Calculated properties

## MgZr2Nb2Al5 (space group R-3m, rhombohedral), compare: mixture
LDA results
V_0 (LDA): 17.01 Å3/atom
E_f (LDA): -0.360 eV atom⁻¹

## FeCo2Si3 (space group Cmmm, orthorhombic), compare: mixture
LDA results
V_0 (LDA): 10.11 Å3/atom
E_f (LDA): -0.566 eV atom⁻¹
largest magnetic moment on any atom from DFT-LDA: 0.50 μB

## Cu3Sb (tricopper antimonide) (space group P6_3/mmc, hexagonal), compare: elements
LDA results
V_0 (LDA): 13.82 Å3/atom
E_f (LDA): 0.079 eV atom⁻¹
measured: Cu3Sb (phase not stated): formation enthalpy -2.5 kcal/mol (298 K)

## TiNb10VB24 (space group P-6m2), compare: mixture
LDA results
V_0 (LDA): 8.76 Å3/atom
E_f (LDA): -0.812 eV atom⁻¹
largest magnetic moment on any atom from DFT-LDA: 0.00 μB

## Li2GeO3 (lithium metagermanate) (space group C2/c, monoclinic), compare: mixture
LDA results
V_0 (LDA): 8.09 Å3/atom
E_f (LDA): -2.281 eV atom⁻¹
measured: Li2GeO3 (Cmc21): volume 10.66 Å³/atom (diffraction)

## Co2HfGe (space group Fm-3m, cubic), compare: mixture
LDA results
V_0 (LDA): 12.76 Å3/atom
E_f (LDA): -0.500 eV atom⁻¹
largest magnetic moment on any atom from DFT-LDA: 0.71 μB

## Lu2Hf3 (space group Cmcm, orthorhombic), compare: mixture
LDA results
V_0 (LDA): 22.61 Å3/atom
E_f (LDA): 0.021 eV atom⁻¹

## Zr21Si6C6N22 (space group P-3m1, trigonal), compare: mixture
LDA results
V_0 (LDA): 11.27 Å3/atom
E_f (LDA): -1.706 eV atom⁻¹